DFT (PBEsol) gives Ca$_2$PbO$_4$ (calcium orthoplumbate) (I4/mmm) a conduction-band effective mass of 0.43 m₀.
r2SCAN meta-GGA gives Zr$_5$CdPb$_3$ (P6$_3$/mcm) (+1% biaxial strain in the (0001) plane) a lattice strain perpendicular to the (0001) planes of -0.500 %.
DFT (PBEsol) predicts that ZrPtSi (Pnma) (+2% uniaxial strain along [001]) has a volume of 16.2 Å³/atom. Experiment gives unstrained ZrPtSi (Pnma) a volume of 16.17 Å³/atom (295 K, diffraction).
vdW-DF-C09 gives Pd$_3$NiSn$_2$Sb$_6$ (R-3) a D(E) averaged from about 0.4 eV below to about 0.4 eV above E$_F$ of 0.433 states/eV per atom.